Experiment gives SnSe (orthorhombic Pnma layered) a band gap of 0.86 eV (300 K, earlier reports).
Task: estimate the HSE06 hybrid DFT result for NaCl-type SnSe (remark: without spin-orbit coupling).
Answer: calculated band gap Eg 0.00 eV

Q: What does r2SCAN meta-GGA give for CaCu5-type GdFe5?
A: The calculated band gap Eg is 0.00 eV.